DFT results

compound & space group & system & functional & remark & result & lab value \\
\hline
ordered Ta₀.₅Nb₀.₅C & P6₃/mmc & - & r²SCAN & - & ρ_calc 11.09 g/cm^3; atomization energy per atom 8.09 eV atom⁻¹; total DOS at the Fermi energy 0.174 per eV per atom & - \\
Ba8V7O22 & C2/m & - & r2SCAN+U+rVV10 & the magnetic order is undecided & magnetization M 0.19 Bohr magnetons per atom & - \\
Na₂TiTeO₆ & R3 & - & derived from HSE06, and from the study of self-trapping (r2SCAN, with the carrier's self-interaction removed), with any spin-orbit correction & - & theoretical energy gap, corrected for any spin-orbit coupling, minus the depth of the self-trapped electron state below the CBM 3.23 eV & - \\
La3CuGeS7 & P63 & - & HSE06 & - & E_f -1.76 eV atom⁻¹ & - \\
HfTiC & C2/m & (100)-oriented surface & r²SCAN & - & E_vac − E_F 4.57 eV & - \\
lanthanum copper oxyselenide (LaCuOSe) & P4/nmm & - & HSE06 & - & E_f -2.20 eV atom⁻¹ & - \\
Li₂ZnSnS₄ & Pmn2₁ & - & r2SCAN+rVV10 & - & magnetization M 0.00 Bohr magnetons per atom & - \\
MgSnAsP & I2₁2₁2₁ & (211)-oriented surface & r²SCAN & - & surface energy 0.79 J m⁻² & - \\
CdSnAsP & Cc & - & r2SCAN+rVV10 & - & cell volume per atom 26.5 Å³/atom & - \\
Rh₅Pt₂ & I4/mmm & (103)-oriented surface & r²SCAN & - & surface energy 2.27 J m⁻² & - \\
Lu₂MgTe₄ & Fd3̄m & - & r²SCAN & - & magnetization M 0.00 Bohr magnetons per atom & - \\
BiSc(BO₃)₂ & R3̄ & - & HSE06 & - & theoretical energy band gap 5.16 eV & - \\
cubic nickelous oxide & - & - & r²SCAN & - & bulk elastic modulus 218 GPa & bulk modulus = 195 GPa (bunsenite, periclase group, adiabatic, from compression data, Birch-Murnaghan fit) \\
Zn₂VN₃ & Cmc2₁ & - & an optimally tuned hybrid with spin-orbit coupling & - & theoretical energy band gap 2.17 eV & Zn2VN3 (alloy, P63mc): band gap = 2.15 eV (film, optical transmittance edge) \\
LiTaWO₆ & R3 & - & r2SCAN+rVV10 & - & cell volume per atom 11.4 Å³/atom & - \\
tetragonal barium carbodiimide & - & - & r²SCAN & - & magnetization M 0.00 Bohr magnetons per atom & - \\
Sr₂InGe₃ & Pnma & - & r²SCAN & - & modulus of elasticity in shear 30 GPa; Young modulus 73 GPa & - \\
Ti₃Zn₂Ga & Cmmm & no spin & r²SCAN & - & ρ_calc 6.24 g/cm^3; atomization energy per atom 3.64 eV atom⁻¹; total DOS at the Fermi energy 0.913 per eV per atom & - \\
BaAl₄ & I4/mmm & - & r²SCAN & - & cell volume per atom 23.6 Å³/atom & - \\
orthorhombic lanthanum iron oxide & - & - & r2SCANh & - & magnetization M 0.00 Bohr magnetons per atom & saturation moment per atom = 0.0088 μB (orthorhombic perovskite, single crystal, in a saturating field, weak ferromagnetic moment of canted antiferromagnet) \\
RbNa3Tl & Cmmm & - & r2SCAN+rVV10 & - & cell volume per atom 41.6 Å³/atom & - \\
HfTi7O16 & P1 & (01-2) surface & r²SCAN & - & surface energy 1.10 J m⁻² & - \\
RbNbOI4 & C2 & (100) surface & r²SCAN & - & ionization potential (IP) 6.39 eV & - \\
NaLaPdO₃ & P1̄ & - & HSE06 & - & theoretical smallest direct band-gap energy E_g,dir 3.47 eV & - \\